Simulation summary

Crystal, Symmetry, Case, experiment, Functional, Result
hexagonal KAuTe, "P6₃/mmc, No. 194", -, volume 30.36 Å³/atom (diffraction), DFT-HSE06, atomic volume 31.9 A^3/atom
cubic Ti₂MoAl, "Fm3̄m, No. 225", -, -, DFT-r2SCAN, crystal density 5.71 g/cc; energy above the convex hull of competing phases 8 meV per atom; cohesive energy of the solid 4.99 eV per atom; DOS at the Fermi level 0.73 per eV per atom
monoclinic Cs₄Ti₂S₇, "C2, No. 5", -, -, r2SCAN+rVV10, net magnetic moment μ 0.00 μB per atom
tetragonal CdFeS₂, "I4̄2d, No. 122", -, -, r2SCAN+rVV10, atomic volume 21.9 A^3/atom
orthorhombic Ba₂FeInO₅, "Imma, No. 74", -, -, r2SCAN+U, atomic volume 15.9 A^3/atom
tetragonal CrRe₂O₆, "P4₂/mnm, No. 136", -, -, DFT-PBE, crystal density 9.11 g/cc; energy above the convex hull of competing phases 52 meV per atom; cohesive energy of the solid 5.89 eV per atom; DOS at the Fermi level 0.37 per eV per atom
tetragonal Mn₈Al₉Si₇, "P4mm, No. 99", -, -, DFT-r2SCAN, atomic volume 12.1 A^3/atom
CuO, P6222, -, -, DFT-r2SCAN, net magnetic moment μ 0.00 μB per atom
Zn₂SiO₄-III, -, -, "Zn2SiO4 (willemite, R-3): formation enthalpy -1636.5 kJ/mol (298 K)", DFT-HSE06, ΔE_f -2.17 eV per atom
rhombohedral Hf₄As₂Te₃, "R3m, No. 160", -, -, r2SCAN+rVV10, atomic volume 23.9 A^3/atom
tetragonal RbNpO₄, "P4/nmm, No. 129", -, -, "the learned potential PET-OMATPES, at its own relaxed structure and not DFT's", "volume after relaxation with a machine learning potential 16.51 A^3/atom; E_f (MLIP energies, MLIP-relaxed geometries) -2.530 eV per atom; MLIP energy above competing phases (MLIP-relaxed structures) 136 meV per atom"
trigonal Ti₃NbAl₂, "P3̄m1, No. 164", -, -, DFT-PBE, crystal density 4.81 g/cc; energy above the convex hull of competing phases -6 meV per atom; cohesive energy of the solid 5.27 eV per atom; DOS at the Fermi level 1.06 per eV per atom
cubic Th₃Pt₃Sb₄, "I4̄3d, No. 220", "gap: HSE06, wavelength: 589, thickness: 500", -, "an independent-particle absorption spectrum (r2SCAN+rVV10, shifted to HSE06's gap)", theoretical energy of the absorption threshold above the fundamental gap 0.24 eV; polarization anisotropy of the absorption onset 0.00 eV; optical absorption coefficient α at 589 nm 72.81 per μm; photovoltaic efficiency limit for an absorber thickness of 500 nm 25.5 %; RI at 589 nm 5.90; birefringence (λ = 589 nm) 0.000
orthorhombic CdCrF₅, "Immm, No. 71", -, -, r2SCAN+U+rVV10, ΔE_f -2.76 eV per atom
La8Sb3I8, P-3m1, -, -, DFT-r2SCAN, net magnetic moment μ 0.00 μB per atom
monoclinic CsGeSbS₄, "P2₁, No. 4", -, -, DFT-PBE, ΔE_f -0.62 eV per atom
orthorhombic FeTiBr₂F₅, "Cmmm, No. 65", -, -, r2SCAN+U, largest atom-resolved magnetic moment 3.84 μ_B; spontaneous magnetization 0.31 T; energy advantage of parallel spin alignment over the best alternative arrangement 0.0 meV per magnetic atom
Lu2SF4, R-3m, -, -, r2SCAN+rVV10, atomic volume 12.9 A^3/atom
trigonal BaAlBO₄, "P3c1, No. 158", -, -, DFT-r2SCAN, crystal density 4.46 g/cc; energy above the convex hull of competing phases 28 meV per atom; cohesive energy of the solid 6.40 eV per atom
tetragonal CuPN₂, "I4̄2d, No. 122", -, -, "HSE06, on the structure from r2SCANh, of the electrons alone, at long wavelengths", n_HSE06 2.323; birefringence at the HSE06 level 0.020
YPdTl, P-62m, -, -, DFT-r2SCAN, crystal density 9.99 g/cc; energy above the convex hull of competing phases -31 meV per atom; cohesive energy of the solid 4.16 eV per atom; DOS at the Fermi level 0.75 per eV per atom
orthorhombic Ca₃Mn₂FeGe₃, "Pmmn, No. 59", -, -, DFT-r2SCAN, net magnetic moment μ 0.00 μB per atom
hexagonal GdRh₃Pt₃Si₃, "P6̄m2, No. 187", -, -, "a learned potential, which relaxed it where DFT didn't", MLIP equilibrium volume V_0 15.24 A^3/atom; MLIP formation energy of the MLIP-relaxed structure -0.803 eV per atom; distance to the convex hull for the structure optimised solely with a machine-learnt potential 146 meV per atom
cubic CsKSnI, "F4̄3m, No. 216", -, -, r2SCAN+rVV10, crystal density 3.55 g/cc; cohesive energy of the solid 2.65 eV per atom
tetragonal Mo₂ReSi₆, "I4/mmm, No. 139", -, -, DFT-r2SCAN, net magnetic moment μ 0.00 μB per atom
tetragonal KPrTe₄, "P4/nbm, No. 125", -, -, DFT-r2SCAN, ΔE_f -1.15 eV per atom
tetragonal Ba₃CrO₅, "I4/mcm, No. 140", -, -, DFT-PBE, ΔE_f -2.52 eV per atom
rhombohedral PdRuF₆, "R3̄, No. 148", -, -, r2SCAN+rVV10, ΔE_f -1.80 eV per atom
orthorhombic KCuSc₂S₄, "Cmcm, No. 63", -, -, DFT-r2SCAN, crystal density 3.29 g/cc; cohesive energy of the solid 4.84 eV per atom
tetragonal UAsN, "P4/nmm, No. 129", -, -, r2SCAN+rVV10, largest atom-resolved magnetic moment 1.44 μ_B; spontaneous magnetization 0.44 T; absolute value of the spin polarization at E_F 72 %
rhombohedral TlPbCl₃, "R3c, No. 161", -, -, HSEsol, atomic volume 32.9 A^3/atom
LaAuO2(SeO4), P-1, gap: HSE06, -, the Bethe-Salpeter equation (on r2SCAN's bands), lowest singlet exciton binding energy from the Bethe–Salpeter equation 1.691 eV; singlet–triplet energy gap ΔE_ST 390.1 meV